Calculated properties

DFT (PBE) predicts that rutile platinum dioxide in P4$_2$/mnm has a DOS within ~0.2 eV of E$_F$ of 0.477 states/eV per atom.

PET-OMat-S (machine-learned potential) gives ZnMn$_3$Te$_4$ in P$\bar{3}$m1 a lowest optical phonon frequency at Γ (imaginary shown as negative) of 41.08 cm⁻¹.

DFT (PBE) predicts that M'-YTaO4 in P2/c (-1.6% biaxial strain in the (001) plane) has a volume per atom of 12.3 Å³ per atom. Measurements on unstrained YTaO4 (P2/c) find a volume of 12.25 Å³/atom (diffraction).

DFT (PBE) gives cubic perovskite CsHgF3 in Pm-3m (-1% biaxial strain in the (001) plane) a mass per unit volume of 6.428 g/cc, a mean nearest-neighbour (NN) spacing of 2.513 Å, a shortest Cs–neighbor distance in the first coordination shell of 3.271 Å, a d$_{max}$ from Cs to its first coordination shell of 3.302 Å and a relative change in the (001) interplanar spacing of 0.879 %.

DFT (PBEsol) gives hexagonal lithium antimonide (pressure: 3 GPa) an a of 4.520 Å, a unit-cell parameter c of 7.997 Å, a mass per unit volume of 3.346 g/cc, a mean nearest-neighbour (NN) spacing of 2.597 Å, a shortest Li–neighbor distance in the first coordination shell of 2.585 Å and a d$_{max}$ from Li to its first coordination shell of 2.968 Å. Measurements on Li3Sb (DO18, P63/mmc) at ambient pressure find a = 4.71, c = 8.33 Å. Measurements on Li3Sb (hexagonal, P63/mmc) at ambient pressure find a density of 2.96 g/cm³ (calculated density).

LAK predicts that Ta2O5 in Pmmn has a hole conductivity effective mass (directional harmonic mean) of 2.207 m₀.

DFT (PBEsol) predicts that GeScBiTe$_4$ in I$\bar{4}$m2 (under uniaxial strain of +3% in the [001] direction) has an E$_{strained}$ − E$_{unstrained}$ of 8.400 meV atom⁻¹ and a uniaxial normal stress (compression negative) of 2.733 GPa.

DFT (PBEsol) gives CaLaMn$_2$O$_6$ in Fm$\bar{3}$m a net spin moment of 0.69 μ_B/atom.

PET-OMat-S (machine-learned potential) predicts that Na$_2$NdBiSb in P4/nmm has a volume per atom of 30.5 Å³ per atom.

DFT (PBEsol) predicts that a sheet of SnGeBi4Te8 has a CBM depth below vacuum of 4.33 eV.

MACE-MPA-0 (machine-learned potential) gives scandium aluminate in R3m a volume per atom of 10.6 Å³ per atom. As measured, ScAlO3 (Pnma) has a volume of 9.30 Å³/atom (293 K, diffraction).

DFT (LDA) gives Ge$_2$Nb$_3$C$_3$Sn$_2$ in R3m a formation energy from the elements of 0.44 eV per atom.

DFT (LDA) predicts that TiWRuCu in P4mm has a DOS within ~0.2 eV of E$_F$ of 0.727 states/eV per atom and a mean carrier speed at the Fermi energy of 3.227 10⁵ m/s.

DFT (PBEsol) predicts that Ga2AlSb3 in I-4m2 (-3% biaxial strain in the (001) plane, other dimensions held) has a lowest optical phonon frequency at Γ (imaginary shown as negative) of 46.25 cm⁻¹.

DFT (PBE) gives ZrGe$_3$O$_8$ in C222 (-3% biaxial strain in (100), no Poisson relaxation) a calculated lowest direct bandgap of 3.105 eV.

hybrid DFT (HSE06) gives CuAlS2 in I-42d (on the lattice of CuAlSe2) a calculated E$_g$ of 1.81 eV. In the lab, unstrained CuAlS2 (chalcopyrite, I-42d) shows a band gap of 3.6 eV.

DFT (r2SCAN) predicts that Ti$_4$VCN$_4$ in Immm ((001)-plane biaxial strain: -1%) has a DOS within ~0.2 eV of E$_F$ of 0.439 states/eV per atom, an E$_{strained}$ − E$_{unstrained}$ of 3.953 meV atom⁻¹ and an average in-plane normal stress (+ tensile, − compressive) of -6.536 GPa.

DFT (PBEsol) gives HgCd$_3$S$_2$Se$_2$ in P3m1 a volume per atom of 26.7 Å³ per atom.

DFT (r2SCAN) predicts that GaAlS$_3$ in C2/m has an a of 15.37 Å, a unit-cell edge length b of 3.615 Å, a unit-cell parameter c of 6.980 Å, a mass per unit volume of 3.388 g/cc, a mean nearest-neighbour (NN) spacing of 2.293 Å and an interaxial angle β in the conventional cell of 102.8 deg.

DFT (PBEsol) predicts that NiAs-type chromium monotelluride in P6$_3$/mmc ((0001)-plane biaxial strain: -2%) has an a of 3.948 Å, a unit-cell parameter c of 6.019 Å, a mass per unit volume of 7.340 g/cc, a mean nearest-neighbour (NN) spacing of 2.731 Å, a shortest Cr–neighbor distance in the first coordination shell of 2.731 Å and a d$_{max}$ from Cr to its first coordination shell of 3.010 Å. Measurements on unstrained CrTe (NiAs type, P63/mmc) find a = 3.978, c = 6.228 Å (298 K).

revPBE predicts that Pb$_3$Ti$_2$SnO$_9$ in Cm has a hole conductivity effective mass (directional harmonic mean) of 0.653 m₀.

PBE+D3(BJ) gives AlB$_5$P$_6$ in P$\bar{6}$2m (pressure: 4 GPa) (remark: doubtful) a DOS within ~0.4 eV of E$_F$ of 0.102 states/eV per atom.

MACE-MPA-0 (machine-learned potential) predicts that AuMnSb in P4/nmm (remark: without LO-TO splitting) has a highest-frequency Γ mode without LO–TO splitting of 144 cm⁻¹.

DFT (LDA) predicts that indium antimonide in P6$_3$/mmc (remark: doubtful: it includes the strain energy of another functional's geometry) has a formation energy from the elements of 0.04 eV per atom. As measured, InSb (F-43m) has a formation enthalpy of -30.5 kJ/mol.